Calculated properties

compound, symmetry, case, experiment, theory, remark, result
orthorhombic Ba5(BO3)3F, No. 62, -, -, RPBE, -, enthalpy of formation -2.77 eV per atom
orthorhombic BiNbO4, No. 52, -, -, revPBE+D3, -, electronic part of the relative permittivity (ε_el) 6.07
zinc-blende InSb, No. 216, -, "formation enthalpy -30.5 kJ/mol, or -0.158 eV/atom", optB86b-vdW, -, enthalpy of formation -0.07 eV per atom
MgCu2-type ZrV2, -, -, -, r2SCANh, -, site-resolved spin magnetic moment of V 1.70 μB
monoclinic MoF5, No. 12, -, "formation enthalpy -1385 kJ/mol, or -2.392 eV/atom", PBE, it relaxed far from the starting structure, enthalpy of formation -2.49 eV per atom
YGG (Y3Ga5O12), -, -, "Debye temperature 584 K (garnet, single crystal, from elastic constants, from measured elastic constants, Brillouin scattering)", rVV10, -, speed of sound for longitudinal waves 6.89 km s⁻¹; transverse sound velocity 3.79 km s⁻¹; Debye temperature (Θ_D) 548 K
perovskite KTaO3, -, -, -, r2SCAN, -, cohesive energy 6.39 eV per atom
CaTa4O11, P6322, -, volume 12.81 Å³/atom (diffraction), BEEF-vdW, -, atomic volume 13.2 Å³ per atom
PbCu2O2, C2/c, -, volume 15.08 Å³/atom (diffraction), PBE+D3, -, atomic volume 14.8 Å³ per atom
L10 NbIr, -, -, "a = 2.848, c = 3.859 Å (diffraction)", r2SCAN+rVV10, -, a-axis length 2.853 Å; c 3.860 Å
double perovskite Ba2CoWO6, -, r2SCAN-optimized structure, -, PBEsol+U, on the structure from r²SCAN, electronic part of the relative permittivity (ε_el) 5.22
orthorhombic La4FeSb2S10, No. 57, -, La4FeSb2S10 (phase not stated): optical gap 1.0 eV, HSEsol, -, calculated band gap E_g 1.92 eV
zircon-type LuPO4, -, -, volume 11.40 Å³/atom (diffraction), RPBE, -, atomic volume 12.2 Å³ per atom
monazite CePO4, -, -, "formation enthalpy -1978 kJ/mol (monazite, 298 K)", PBE, -, enthalpy of formation -2.92 eV per atom
corundum-type V2O3, R-3c, -, ordered moment 1.2 μB (for V), r2SCAN+U, -, site-resolved spin magnetic moment of V 1.46 μB
cubic TiCoSn, No. 216, -, saturation moment per atom 0.119 μB (C1_b half-Heusler), PBE, -, magnetic moment 0.27 μB/atom
zinc-blende BN, -, -, "a = 3.62 Å (zincblende, 298 K)", r2SCAN+D4, -, a-axis length 3.603 Å
α-Sm, R-3m, -, "a = 3.629, c = 26.207 Å (αSm type (rhombohedral), 297 K)", r2SCAN, -, a-axis length 3.680 Å; c 26.449 Å
orthorhombic Rb3Ti3O(PO4)3(P2O7), No. 29, -, "band gap 3.54 eV (orthorhombic, UV-Vis diffuse reflectance)", r2SCANh, -, "calculated smallest direct band-gap energy E_g,dir 4.07 eV"
rock-salt TiN, Fm-3m, -, -, r2SCAN0, in its own antiferromagnetic order, magnetic moment 0.00 μB/atom
rock-salt CrN, No. 225, -, volume 8.92 Å³/atom (diffraction), MS2, -, atomic volume 8.8 Å³ per atom
Mo2N, I41/amd, -, volume 11.76 Å³/atom (diffraction), LDA, -, atomic volume 11.6 Å³ per atom
hexagonal Hg3AsS4Br, No. 186, r2SCAN-optimized structure, band gap 2.43 eV (optical absorption), CAM-B3LYP, -, calculated band gap E_g 5.03 eV
inverse spinel MgFe2O4, No. 74, -, "MgFe2O4 (spinel, Fd-3m): ordered moment 3.89 μB (for Fe, Fe3+ on tetrahedral A site, 14 mol% Mg on A sites, neutron diffraction)", PBE0, -, site-resolved spin magnetic moment of Fe 3.99 μB